Simulation summary

[PET-OMat-S (machine-learned potential)] Hf-In compound Hf5In (space group P4/mmm): C44 = 60.14 GPa, polycrystalline Poisson's ratio ν (Hill average) = 0.326, longitudinal wave speed cL in a polycrystal = 3.290 km s⁻¹, transverse wave speed cT in a polycrystalline solid = 1.671 km s⁻¹, Debye characteristic temperature from elastic data = 197.8 K
[HSE06 hybrid DFT] zirconium titanium carbide ZrTiC2 (space group R-3m), (11-20) face, d_slab = 8.0 Å: E_vac − EF = 3.75 eV
[DFT-LDA] scandium cobalt germanide ScCoGe, slab cut parallel to the (10-10) plane, slab thickness of about 11 Å, indexed in the ordered cell, Sc atoms nearest the surface replaced with Ti: magnetic moment per atom = 0.02 Bohr magnetons per atom
[rev-vdW-DF2] TiZr2S2Se4 (space group P3m1), substitutional Nb impurity at the Zr site (Nb(Zr)) (next to 6 Se), 1 of 8 replaced: calculated energy gap between occupied and unoccupied states = 0.000 eV
[vdW-DF3-opt1] La-Pt-Zn compound La6PtZn5 (space group Cmmm), (100) face, d_slab = 7.8 Å: E_vac − EF = 3.31 eV
[r2SCAN meta-GGA] Yb-Cd-Sn compound YbCdSn (space group P-62m), (10-10) face, d_slab = 19.4 Å: mean nearest-neighbor separation = 3.017 Å, distance between the top and bottom atomic planes of the slab = 18.47 Å, shortest interatomic distance d_min = 2.894 Å
[DFT (PBEsol)] Be-Fe compound Be12Fe (space group I4/mmm): cell parameter a = 7.109 Å, c-axis length = 4.061 Å [expt.: a = 7.25 Å (diffraction)]
[HSE06 hybrid DFT] YCaO2Cl (space group C2/m), substitutional S impurity at the Cl site (S(Cl)), 1 of 6 replaced: substitution energy = 3.10 eV
[HSE06 hybrid DFT] silicon monotelluride (space group R-3m): DOS near EF (about ±0.2 eV) = 0.089 states/eV per atom
[DFT (PBEsol)] Ba3In2O4S2 (space group I4/mmm): K0 = 75 GPa
[PET-MAD-S 1.6 (machine-learned potential)] SrS3 (space group P-421m): C44 = 20.74 GPa, polycrystalline Poisson's ratio ν (Hill average) = 0.273, longitudinal wave speed cL in a polycrystal = 4.669 km s⁻¹, transverse wave speed cT in a polycrystalline solid = 2.610 km s⁻¹, Debye characteristic temperature from elastic data = 306.1 K
[MS-B86bl] sodium lead sulfide Na2Pb2S3 (space group P-1), substitutional Sn impurity at the Pb site (Sn(Pb)), 1 of 10 replaced (remark: doubtful: it includes the strain energy of another functional's geometry): substitution energy = 0.21 eV
[PET-MAD-S 1.6 (machine-learned potential)] Au7Cd3 (space group C2/m): G_VRH = 15.99 GPa, VRH-averaged elastic modulus E = 45.67 GPa, Γ-point frequency of the computational cell's topmost phonon branch = 137.2 1/cm, polycrystalline Poisson's ratio ν (Hill average) = 0.428, longitudinal wave speed cL in a polycrystal = 2.854 km s⁻¹, transverse wave speed cT in a polycrystalline solid = 1.014 km s⁻¹
[LAK] ZrNbMn4 (space group P-3m1) (remark: doubtful: the cells may be in different spin or electronic states, so their differences needn't come from the stated change): DOS near EF (about ±0.4 eV) = 0.676 states/eV per atom
[optB86b-vdW] RhCu2Al3 (space group P4/mmm): DOS near EF (about ±0.4 eV) = 0.330 states/eV per atom
[DFT (PBEsol)] gallium aluminum arsenide Ga4AlAs5 (space group Cm), neutral As antisite on the Ga site (As(Ga)) (site 4 of 4), 30-atom cell, μi = μi(pure element): formation enthalpy = 2.02 eV
[HSE06 hybrid DFT] titanium tantalum aluminum carbide TiTaAlC (space group P-6m2), neutral Ne interstitial defect (Ne(i)), supercell size: 32 atoms: DOS near EF (about ±0.4 eV) = 0.247 states/eV per atom
[DFT (PBEsol)] Zr-Cu-Al compound ZrCu4Al8 (space group C2/m): DOS near EF (about ±0.4 eV) = 0.341 states/eV per atom
[vdW-DF3-opt1] 1T-zirconium ditelluride, substitutional Na impurity at the Zr site (Na(Zr)), 1 of 9 replaced: substitution energy = 2.65 eV
[r2SCAN meta-GGA] Y5InSe4 (space group I4/m), neutral In-on-Y antisite (next to 2 In and 4 Se), 30-atom cell: DOS near EF (about ±0.4 eV) = 0.344 states/eV per atom
[r2SCAN meta-GGA] Yb2Ni4SnPb (space group P4/mmm): density ρ = 10.88 g cm⁻³, mean nearest-neighbor separation = 2.695 Å, mean Sn–neighbor distance (8 nearest neighbors) = 2.616 Å, mean Pb–neighbor distance (8 nearest neighbors) = 2.782 Å
[DFT (PBEsol)] Pd2GeO6, neutral vacancy on the O sublattice (V(O)) (next to 3 Pd) in a sheet, supercell size: 27 atoms (remark: doubtful): ionization energy = 7.71 eV
[DFT (PBEsol)] L12 Cu3Pt, substitutional Na impurity at the Pt site (Na(Pt)), Na doping level: 12.5%: DOS near EF (about ±0.4 eV) = 0.404 states/eV per atom
[HSEsol] magnesium copper tin selenide MgCu2SnSe4 (space group P-42m), substitutional S impurity at the Se site (S(Se)), 1 of 16 replaced (remark: doubtful: the average over energy may be far from the value at the Fermi level itself, and can even change the other way): DOS near EF (about ±0.4 eV) = 0.037 states/eV per atom
[r2SCAN meta-GGA] W-Cr-Ga compound WCr4Ga (space group F-43m), substitutional Pb impurity at the Ga site (Pb(Ga)), 1 of 4 replaced: substitution energy = 2.29 eV
[r2SCAN meta-GGA] Sn6GaInPt4Sr4 (space group P1) (remark: doubtful: it includes the strain energy of another functional's geometry): formation energy from the elements = -0.79 eV atom⁻¹
[r2SCAN+rVV10] Ba2HfOS3 (space group Immm), P substituting for S (next to 1 Hf), 1 in 15 (remark: doubtful: it includes the strain energy of another functional's geometry): substitution energy = 3.25 eV
[DFT (PBEsol)] Ba-Pt-Zn compound BaPtZn3 (space group I4mm), (100) face, d_slab = 6.6 Å: surface energy γ = 0.82 J m⁻²
[WC] potassium thallium chloride KTlCl2 (space group Fm-3m): mh* (harmonic average over directions) = 1.746 m_0
[r2SCAN+rVV10] TaSn2SSe5 (space group Cm), neutral Se vacancy (site 3 of 5), 27-atom cell, from the pure elements (remark: doubtful: it includes the strain energy of another functional's geometry): formation enthalpy = 1.62 eV
[DFT-LDA] Ti-Pt-Zn compound Ti2Pt3Zn2 (space group R-3m), (0001) face, d_slab = 13.2 Å: DOS near EF (about ±0.2 eV) = 0.504 states/eV per atom
[PET-OMat-S (machine-learned potential)] Ir-Ga-Al compound Ir5GaAl4 (space group P4/mmm), neutral vacancy on the Ir sublattice (V(Ir)) (site 1 of 3), 40-atom cell, μi = μi(pure element): formation enthalpy = 1.64 eV